Calculated properties

Q: What does PET-OMat-S (machine-learned potential) give for W₇Co [Im3̄m]?
A: The bulk modulus is 274 GPa.

Task: estimate the SevenNet-0 (machine-learned potential) result for CoPdF4 [Cmmm].
Answer: bulk modulus 98 GPa

Q: What does PET-OMat-S (machine-learned potential) give for NiW [P4/mmm]?
A: The bulk modulus is 242 GPa.

Task: estimate the DFT-PBEsol result for YScN₂ [P4/mmm].
Answer: bulk modulus 186 GPa

Task: estimate the DFT-PBEsol result for zinc-blende gallium phosphide [F4̄3m].
Answer: bulk modulus 86 GPa
Experimentally, GaP (F-43m) has a bulk modulus of 87.5 GPa (zinc blende, single crystal, single-crystal XRD in diamond anvil cell).

Q: What does DFT-r2SCAN give for molybdenum dioxide (MoO₂) [Fd3̄m]?
A: The bulk modulus is 95 GPa.

Task: estimate the PET-OMat-S (machine-learned potential) result for Sc₂TlBi₃ [P6̄m2].
Answer: bulk modulus 33 GPa

Task: estimate the MACE-MPA-0 (machine-learned potential) result for ScY₂AlO₆ [P6̄m2].
Answer: bulk modulus 150 GPa

Q: What does DFT-r2SCAN give for Ba₂PbSnO₆ [Fm3̄m]?
A: The bulk modulus is 125 GPa.

Task: estimate the PET-OMAD-S (machine-learned potential) result for Ta₅NbRu₆ [C2/m].
Answer: bulk modulus 247 GPa

Task: estimate the PET-OMat-S (machine-learned potential) result for NbMoN2 [P-6m2].
Answer: bulk modulus 317 GPa

Task: estimate the revPBE result for bcc niobium.
Answer: bulk modulus 166 GPa
In the lab, Nb (Im-3m) shows a bulk modulus of 171 GPa (bcc).